Calculated properties

Tl$_2$Y$_2$S$_3$O (No. 6) by GGA-PBEsol -> volume per atom 23.6 Å3/atom
27R-SiC, (0001) biaxial strain, ε = -1% by GGA-PBEsol -> volume per atom 10.2 Å3/atom [expt.: unstrained SiC (27-layer polytype, R3m): volume = 10.34 Å³/atom (diffraction)]
CoPbSn$_2$ (No. 64) by GGA-PBE -> volume per atom 22.4 Å3/atom
La2O6RuSc (P4/mmm), under 3 GPa by MACE-MPA-0 (machine-learned potential) -> volume per atom 12.8 Å3/atom